Q: What does SevenNet-l3i5 (machine-learned potential) give for IrCo2 (P-3m1) (+0.8% biaxial strain in the (0001) plane)?
A: The volume is 13 Å³/atom.

Q: What does PBE+D3(BJ) give for GaAlNSb (No. 160) (under 8 GPa pressure)?
A: The volume is 16 Å³/atom.

Measurements on Co2SiO4 (Pnma) find a volume of 10.56 Å³/atom (300 K, diffraction).
Task: estimate the PBEsol result for cobalt(II) orthosilicate (No. 227) (spin-unpolarized).
Answer: volume 9 Å³/atom

Q: What does PBEsol give for Mn2NiCdSb2 (R3m) (-1% biaxial strain in the (10-10) plane)?
A: The volume is 20 Å³/atom.

As measured, NaMnO2 (C2/m) has a volume of 10.70 Å³/atom (diffraction).
Q: What does MACE-MPA-0 (machine-learned potential) give for sodium manganese dioxide (No. 2)?
A: The volume is 11 Å³/atom.

In the lab, MoRh3 (P63/mmc) shows a volume of 14.02 Å³/atom (diffraction).
Q: What does MACE-MPA-0 (machine-learned potential) give for MoRh3 (Pm-3m)?
A: The volume is 14 Å³/atom.

Q: What does PBE give for TaWN₂ (No. 187)?
A: The volume is 11 Å³/atom.

Task: estimate the MACE-MPA-0 (machine-learned potential) result for MgZnSiO₄ (No. 74) (uniaxial strain ε = +1.2% along [010]).
Answer: volume 10 Å³/atom

Q: What does PBEsol give for ordered K₀.₅Na₀.₅CrSe₂ (No. 12) (magnetic moments reversed on every other (100) plane)?
A: The volume is 21 Å³/atom.

Q: What does PBE give for GeHf₅N₈ (No. 82)?
A: The volume is 15 Å³/atom.

Q: What does PBE give for GdCuGa₂ (No. 65)?
A: The volume is 19 Å³/atom.

Task: estimate the PBEsol result for CsOs2O6 (Fd-3m) (at 9 GPa).
Answer: volume 14 Å³/atom

Q: What does PBEsol give for VNbS₄ (No. 65) (under 2 GPa pressure)?
A: The volume is 18 Å³/atom.

Q: What does PET-MAD-S 1.6 (machine-learned potential) give for K₂CdSiSe₄ (No. 82)?
A: The volume is 30 Å³/atom.

Q: What does PET-OMat-S (machine-learned potential) give for ordered NbAs₀.₅P₀.₅ (No. 7) (ε_biax = -0.75% in the (001) plane)?
A: The volume is 17 Å³/atom.

Experimentally, Pd (Fm-3m) has a volume of 14.71 Å³/atom (diffraction).
Task: estimate the PBEsol result for face-centered cubic palladium.
Answer: volume 15 Å³/atom